Ti2Co3Zn (space group P-3m1) (constrained to the Mn2Co3Zn lattice) was studied in PBEsol+DMFT, where its largest persistent d-electron local moment in the paramagnet equals 0.316 μ_B, its maximum equal-time d-shell moment equals 1.623 μ_B and its ratio of the quasiparticle effective mass to the band mass equals 1.444. Within PET-MAD-S 1.6 (machine-learned potential), NiAl3 (space group P63/mmc) is found to have an atomic volume of 14 Å³/atom. Within TM, SrIrIn (space group Pnma) (remark: doubtful: it includes the strain energy of another functional's geometry) is found to have a ΔHf of -0.3 eV/atom. Within PET-OMAD-S (machine-learned potential), Mg2Ge3ZnS6 (space group P2/m) is found to have a frequency of the lowest Γ-point optical mode (negative values denote imaginary frequencies) of 33.28 1/cm. Within r²SCAN, Ga2AlP3 (space group Cm) (at 4 GPa) is found to have a longest P bond length in the first coordination shell of 2.343 Å and a volume change of -4.038 %. Within vdW-DF2, InV4NiSe8 (space group F-43m) (remark: doubtful) is found to have an atomic volume of 23 Å³/atom. Within rMS-RPBEl, Sc3RhCo2 (space group I4/mmm) (ordering with I4/mmm symmetry, 67% of pairs unlike) is found to have a spin polarization near EF of 22.74 % and a largest on-site spin moment of 0.886 μ_B. Within r2SCAN+D3(BJ), C26H26Br2N2Se3 (space group P-1) is found to have an average electron effective mass of 1.66 m_e. Within WC, Ca2AgSbS4 (space group Imma) (ordering with Imma symmetry, 62% of pairs unlike) (remark: doubtful: it includes the strain energy of another functional's geometry) is found to have a total-energy difference E − E(ordered P2/m) of -20.36 meV per atom. CrN (space group P63/mmc) was studied in MACE-MPA-0 (machine-learned potential), where its atomic volume equals 8 Å³/atom. When CrN (Fm-3m) is measured, the volume is 8.92 Å³/atom (diffraction). ordered ZnS0.25Se0.25Te0.5 (space group C2/m) was studied in PBEsol, where its atomic volume equals 20 Å³/atom. Ni5Al6 (space group Immm) was studied in BEEF-vdW, where its atomic volume equals 13 Å³/atom. Within r2SCAN+rVV10, TlPb2F5 (space group I4/mmm) (on the lattice of CsPb2F5) is found to have a VRH shear modulus G of 16.07 GPa, a VRH Young's modulus of 40.85 GPa, an elastic constant C11 of 98.24 GPa, an elastic constant C12 of 35.31 GPa and an elastic constant C13 of 7.31 GPa. Within HSE06, Be2GeSiAs4 (space group Fmm2) is found to have a total-energy difference E − E(ordered I-4) of 3.771 meV per atom. Within OFR2, MnRhCoAl (space group F-43m) is found to have a density of electronic states g(E) within roughly 0.2 eV on either side of the Fermi level of 0.435 states/eV per atom, a mean carrier speed at the Fermi energy of 1.880 10⁵ m/s, a spin polarization near EF of 75.93 % and a largest on-site spin moment of 3.070 μ_B. Within PET-OMat-S+D3(BJ) (machine-learned potential), C10H6Tl2F4N4 (space group C2/m) (at 4 GPa) (remark: without LO-TO splitting) is found to have a highest phonon wavenumber at q = 0 (without LO–TO splitting) of 3245 1/cm.